WC run on bismuth oxyselenide (Bi2O2Se) (I4/mmm, no. 139) finished: min. optical phonon freq. at Γ (imag. as negative) = 54.84 cm⁻¹
DFT (r2SCAN) run on Ga2CS (P-4m2, no. 115) (remark: doubtful: two programs disagree under PBEsol) finished: V/N = 15.8 Å³ per atom
hybrid DFT (HSE06) run on intermetallic TaPt (Cmcm, no. 63), +3% biaxial strain in the (010) plane, other dimensions held finished: density of states within about 0.2 eV of the Fermi energy = 0.485 states/eV per atom, mean Fermi velocity ⟨v_F⟩ = 4.215 10⁵ m/s, elastic strain energy = 49.79 meV per atom, average in-plane stress (tensile positive) = 15.11 GPa
mBEEF run on intermetallic LaPtPdIn (R3m, no. 160) (remark: doubtful: it includes the strain energy of another functional's geometry) finished: E_form = -0.95 eV per atom
DFT (LDA) run on zirconium nitride (ZrN) (P-62m, no. 189) finished: computed electronic band gap = 0.00 eV; vs experiment: ZrN (Fm-3m): band gap = 0 eV (a metal, no gap)
DFT (r2SCAN) run on aluminum ruthenium arsenide (AlRuAs) (P4/nmm, no. 129) finished: V/N = 15.9 Å³ per atom
hybrid DFT (HSE06) run on ZnMgK2STe2 (Cm, no. 8) finished: computed electronic band gap = 3.04 eV
optB86b-vdW run on strontium cobalt gallium germanide (Sr2Co2GaGe) (P4mm, no. 99), on the lattice of Sr2Ir2GaGe finished: magnetization M = 0.11 μB/atom
DFT (r2SCAN) run on GaBr2I (P6_3/mmc, no. 194), -0.5% biaxial strain in the (11-20) plane finished: lattice strain Δd/d_0 of the (11-20) planes = 1.253 %
r²SCAN+SOC run on lanthanum iridium antimonide (LaIrSb2) (P4/nmm, no. 129) finished: computed electronic band gap = 0.00 eV
EV93 run on cadmium stannate (Cd2SnO4) (C2/m, no. 12) finished: orientationally averaged effective hole mass (harmonic average) = 1.448 mₑ
hybrid DFT (HSE06) run on LaCuS2 (P3m1), +1.5% shear strain between [0001] and [1-100] finished: computed E_g (direct) = 3.014 eV, elastic strain energy = 0.312 meV per atom, shearing stress = 0.290 GPa
hybrid DFT (HSE06) run on NbMo (Imma) finished: min. optical phonon freq. at Γ (imag. as negative) = 186.5 cm⁻¹
DFT (PBEsol) run on scandium oxide (Sc4O) (Pm-3m, no. 221) finished: E_form = -1.16 eV per atom
hybrid DFT (HSE06) run on ZnCdMgSe2S (P1, no. 1) finished: average electron effective mass = 0.17 mₑ
PBEsol+DMFT run on cesium palladium selenide (Cs2PdSe2) (Immm, no. 71) finished: largest long-lived d-shell local moment in the paramagnetic state = 0.003 μ_B, largest equal-time local magnetic moment of any d shell = 0.770 μ_B